First-principles data

Calculations on PtHfS₂Se₂ (space group #10) with HSEsol yield a calculated E_g of 1.0 eV.
Calculations on ordered CdSnS₁.₅Se₀.₅ (space group #8) (external pressure of 6 GPa) with PBE0 (remark: doubtful: the k-points may have missed a band edge, or a crossing of bands) yield a calculated E_g of 1.0 eV.
Calculations on wurtzite SiGe (space group P63mc) with r²SCAN yield a calculated E_g of 0.7 eV. Measurements on Si0.5Ge0.5 (alloy, amorphous) find an optical gap of 1.43 eV (film, hydrogenated a-Si,Ge:H, about 50 at.% Ge, magnetron sputtered, Tauc plot).
With rSCAN, we obtain for a freestanding sheet of GaS a calculated E_g of 2.8 eV.
With HSEsol, we obtain for ordered Hf₀.₇₅Ti₀.₂₅O₂ (space group #115) a calculated E_g of 3.8 eV.
Calculations on ZnNiN₂Cl₂ (space group #38) with r2SCAN+rVV10 yield a calculated E_g of 0.0 eV.
With LDA, we obtain for YNbO4 (space group P-4m2) (at 20 GPa) a calculated E_g of 1.3 eV. In the lab, YNbO4 (C2/c) at ambient pressure shows an optical gap of 4.3 eV (luminescence excitation spectrum).
With GFN1-xTB (tight binding), we obtain for Mo₃NbS₈ (space group #187) (ε_biax = -3% in the (0001) plane) (remark: doubtful: it relaxed to a cell whose proportions differ from the given one's by over 8%) a calculated E_g of 0.0 eV.
With vdW-DF-cx, we obtain for SnCa₂O₄ (space group #55) (ε_[001] = -0.5%, uniaxial) a calculated E_g of 2.7 eV. Experiment gives unstrained SnCa2O4 (Pbam) a band gap of 5.05 eV.
Calculations on Hg4ZnTe5 (space group Imm2) with vdW-DF-cx yield a calculated E_g of 0.0 eV.
Calculations on a freestanding sheet of BiMnSbTe₄ (+1.2% in-plane biaxial strain) with GGA-PBE yield a calculated E_g of 0.5 eV.
Calculations on ordered CdTe₀.₇₅Se₀.₂₅ (space group #215) with HSE06 yield a calculated E_g of 1.3 eV.
With RPBE, we obtain for In3AlO6 (space group R3) (+0.8% biaxial strain in the (0001) plane) a calculated E_g of 2.0 eV.
Calculations on chalcopyrite MgSiAs2 (space group I-42d) with GGA-PBEsol yield a calculated E_g of 1.2 eV. Experimentally, MgSiAs2 (I-42d) has an optical gap of 1.83 eV (at an unstated temperature).
Calculations on BaGeO₂S (space group #123) (at the lattice parameters of BaTiO₂S) with GGA-PBEsol yield a calculated E_g of 0.0 eV.
With HSE06, we obtain for TiPBr (space group #156) (ε_biax = -1.5% in the (0001) plane) a calculated E_g of 1.7 eV.
Calculations on ordered HfS₁.₇₅Se₀.₂₅ (space group #160) with HSEsol yield a calculated E_g of 1.2 eV.
Calculations on HfSSe (space group #156) with LDA yield a calculated E_g of 0.4 eV.
Calculations on ZrAl₂BaO₆ (space group #123) with PBE0@PBE yield a calculated E_g of 4.3 eV.
Calculations on trigonal Te (space group P3121) (+2% biaxial strain in the (0001) plane) with r²SCAN yield a calculated E_g of 0.7 eV. As measured, unstrained Te (P3121) has a band gap of 0.33 eV.
Calculations on Hf₂Sr₂O₅Te (space group #97) with HSE06@PBE yield a calculated E_g of 2.9 eV.
Calculations on SrPbZr2O6 (space group I-42m) (+3% uniaxial strain along [100]) with GGA-PBEsol yield a calculated E_g of 3.2 eV.
With LDA, we obtain for La2Ni8ZnGa (space group P-6m2) a calculated E_g of 0.0 eV.
With HSE06@PBE, we obtain for Cd₂MgS₃ (space group #186) (ε_biax = +2% in the (101̄0) plane, all other strains zero) a calculated E_g of 2.3 eV.
With RPBE, we obtain for As₂RuFeO₆ (space group #160) a calculated E_g of 0.0 eV.
With PBE+U, we obtain for Ag3Cu2Cl5 (space group C2/m) a calculated E_g of 1.2 eV.
Calculations on ordered Ba₀.₂₅Sr₀.₇₅F₂ (space group #12) with GGA-PBEsol yield a calculated E_g of 6.8 eV.
With GGA-PBEsol, we obtain for Al₂CoIr (space group #225) (ε_[111] = +2%, uniaxial) a calculated E_g of 0.0 eV.
With HSE03, we obtain for BN (space group F-43m) a calculated E_g of 5.5 eV. When it is measured, the band gap is 6.5 eV (cubic).
With GGA-PBE, we obtain for α-Mg (ε_biax = -0.8% in the (112̄0) plane) a calculated E_g of 0.0 eV. When unstrained Mg (hex, P63/mmc) is measured, the band gap is 0 eV (a metal, no gap).
Calculations on NbMo (space group Cmmm) with r²SCAN yield a calculated E_g of 0.0 eV.
With GGA-PBEsol, we obtain for Ti₅Zr (space group #187) (external pressure of 20 GPa) a calculated E_g of 0.0 eV.